[PBEsol] Cu-Al compound CuAl3 in C2/m, +2.4% uniaxial strain along [100], other dimensions held: lowest Γ-point phonon frequency excluding acoustic modes (imaginary reported as negative) = 87.35 1/cm
[PBEsol] Hf2TiSiO8 in Cmm2: theoretical electronic band gap = 2.11 eV
[r2SCAN] barium aluminum tin oxide (BaAl2SnO6) in P4/mmm: mass density = 6.323 g/cc, ⟨d_NN⟩ = 2.005 Å, cell parameter a = 3.801 Å, cell parameter along the c axis = 7.379 Å, average distance from the Sn site to its 12 nearest neighbors = 2.552 Å
[SevenNet-l3i5 (machine-learned potential)] cadmium mercury sulfide (CdHg4S5) in Imm2: VRH shear modulus G = 14.22 GPa, VRH-averaged elastic modulus E = 38.99 GPa, polycrystalline Poisson's ratio ν (Hill average) = 0.371, longitudinal sound velocity v_l (polycrystalline) = 3.237 km s⁻¹, polycrystalline transverse sound velocity = 1.465 km s⁻¹, Debye temperature from elastic constants = 164.0 K
[PBE] Mg2Zn2Si4P3N5 in P1, +2% uniaxial strain along [100], other dimensions held: ⟨d_NN⟩ = 1.955 Å, minimum first-shell coordination distance d_min of P = 2.228 Å, d_max from P to its first coordination shell = 2.417 Å
[PBEsol] GeSi2N4 in Pm, -3% biaxial strain in the (100) plane: cell parameter a = 7.844 Å, b-axis lattice constant = 2.880 Å, cell parameter along the c axis = 7.537 Å, mass density = 4.101 g/cc, ⟨d_NN⟩ = 1.736 Å, minimum first-shell coordination distance d_min of N = 1.706 Å
[r2SCAN] TiSiO4 in P2 (remark: doubtful): harmonic mean of the directional hole effective masses = 2.401 m_0
[PET-MAD-S 1.6 (machine-learned potential)] beta-trisilicon tetranitride: volume per atom = 10.4 A^3/atom [experimental value: volume 10.40 Å³/atom (295 K, diffraction)]
[PBEsol] TiNb2TaC4 in P2/m, +2.4% uniaxial strain along [010]: volume per atom = 10.9 A^3/atom
[LDA] SiO2 (silicon dioxide) in P3_121: lowest Γ-point phonon frequency excluding acoustic modes (imaginary reported as negative) = 127.6 1/cm, average ε_∞ = 2.529, n_∞ (orientational average) = 1.590, linear birefringence (e-ray index minus o-ray index) = 0.011 [experimental value: electronic permittivity 2.4 (α-quartz), refractive index 1.544 (quartz, at 589 nm, birefringent), size of the birefringence 0.009 (quartz (amethyst), single crystal)]
[PBE+D3(BJ)] hafnium tin sulfide (HfSnS4) in P-3m1, +0.5% uniaxial strain along [11-20]: theoretical smallest valence-to-conduction band gap at the same k-point = 1.618 eV
[HSE06] CaCdGeP2 in P6_3mc, -1% uniaxial strain along [11-20]: theoretical smallest valence-to-conduction band gap at the same k-point = 0.489 eV
[PET-OMat-S (machine-learned potential)] potassium lithium selenide (KLiSe2) in P6_3/mmc: volume per atom = 27.3 A^3/atom
[PBEsol] TiSeTe, sheet, on the lattice of HfSeTe (remark: doubtful): work function φ = 4.99 eV
[HSE06] scandium indium gallium oxide (ScInGa2O6) in P-3m1: theoretical smallest valence-to-conduction band gap at the same k-point = 4.029 eV
[r2SCAN] HfZrCSe in R3m, +2.4% biaxial strain in the (0001) plane (remark: doubtful: the smearing may have much effect on the result): total DOS at the Fermi energy = 0.193 states/eV per atom